Task: estimate the DFT-LDA result for a (110) slab of HfZrO4 (HZO) (space group I41/a) (7.1 Å thin film).
Answer: E_vac − E_CBM 2.59 eV

Q: What does HSE06@PBE give for a (100) slab of alpha-cristobalite silica (5.0 Å thin film)?
A: The E_vac − E_CBM is 2.29 eV.
In the lab, SiO2 (amorphous) shows an electron affinity of 0.9 eV (298 K).

Task: estimate the PBE+D3(BJ) result for a nanosheet of Mo3S6Se2Ti (space group Cm) (1 layer thick) (remark: doubtful).
Answer: E_vac − E_CBM 5.72 eV

Q: What does DFT (r2SCAN) give for a (010) slab of AlN6Sc3Y2 (space group C2/m) (9.7 Å thin film)?
A: The E_vac − E_CBM is 1.78 eV.

Q: What does rev-vdW-DF2 give for a nanosheet of α-germanium selenide (number of layers: 2)?
A: The E_vac − E_CBM is 3.73 eV.
Experimentally, GeSe (Pnma) has an electron affinity of 4.27 eV (ionisation energy less the band gap).

Task: estimate the PBE+D3 result for a sheet of Tl2O (space group R-3m) (4 layers).
Answer: E_vac − E_CBM 3.77 eV

Task: estimate the PBE+rVV10L+U result for a nanosheet of Br4Cr3O4V.
Answer: E_vac − E_CBM 4.71 eV

Task: estimate the DFT (PBE) result for a (110) slab of AgPS3 (space group C2/m) (5.7 Å thin film).
Answer: E_vac − E_CBM 4.14 eV

Task: estimate the r2SCAN+D3(BJ) result for a nanosheet of orthorhombic silicon phosphide (1 layer thick).
Answer: E_vac − E_CBM 3.88 eV

Q: What does r2SCAN+D3(BJ) give for a nanosheet of BiSbSe3 (space group R3m) (1 layer thick) (remark: doubtful)?
A: The E_vac − E_CBM is 4.87 eV.

Q: What does HSE03 give for a sheet of α-PtO2 (space group P-3m1) (4 layers)?
A: The E_vac − E_CBM is 5.32 eV.

Task: estimate the HSE06@PBE result for a (100) slab of Al2AsInP2 (space group Imm2) (4.0 Å thin film).
Answer: E_vac − E_CBM 3.39 eV

Q: What does PBE+D3(BJ) give for a nanosheet of rhombohedral antimony telluride (space group R-3m) (number of layers: 3)?
A: The E_vac − E_CBM is 4.29 eV.

Q: What does DFT (r2SCAN) give for a nanosheet of herzenbergite (tin monosulfide) (1 layer thick)?
A: The E_vac − E_CBM is 2.96 eV.
Experimentally, SnS (Pnma) has an electron affinity of 3.65 eV (single crystal, 300 K, XPS and IPES).

Q: What does DFT (PBE) give for a (100) slab of TlSe-type indium monotelluride (8.6 Å thin film)?
A: The E_vac − E_CBM is 4.42 eV.

Task: estimate the r2SCAN+rVV10 result for a (001) slab of rocksalt aluminum nitride (10.1 Å thin film).
Answer: E_vac − E_CBM 1.17 eV
Experimentally, AlN (P63mc) has an electron affinity of 1.9 eV.

Q: What does DFT (PBE) give for a (0001) slab of β-silicon nitride (5.8 Å thin film)?
A: The E_vac − E_CBM is 3.85 eV.
Experiment gives Si3N4 (amorphous) an electron affinity of 2.1 eV.

Q: What does HSE06@PBE give for a (11-20) slab of PbSeSnTe (space group R3m) (8.8 Å thin film)?
A: The E_vac − E_CBM is 3.52 eV.

Task: estimate the DFT (PBE) result for the (100) surface of theta-Al2O3 (space group C2/m) (11.6 Å film).
Answer: E_vac − E_CBM 2.61 eV
Experimentally, Al2O3 (phase not stated) has an electron affinity of 1.92 eV.

Task: estimate the PBEsol+SOC result for a (10-10) slab of wurtzite gallium phosphide (space group P63mc) (16.6 Å thin film).
Answer: E_vac − E_CBM 3.91 eV
Experimentally, GaP (F-43m) has an electron affinity of 4 eV (300 K).

Q: What does DFT (r2SCAN) give for a (110) thin film of HgSe (mercury selenide) (thickness ≈ 9 Å, S substituted for the outermost Se)?
A: The E_vac − E_CBM is 4.88 eV.

Task: estimate the DFT (r2SCAN) result for a nanosheet of BiS3Sb3Te3 (remark: doubtful).
Answer: E_vac − E_CBM 4.63 eV

Q: What does HSE06@PBE give for the (0001) surface of alpha-quartz GeO2 (space group P3221) (7.6 Å film)?
A: The E_vac − E_CBM is 5.20 eV.

Task: estimate the DFT (PBEsol) result for a sheet of InGaSe2 (space group R3m) (1 layer) (remark: doubtful).
Answer: E_vac − E_CBM 4.53 eV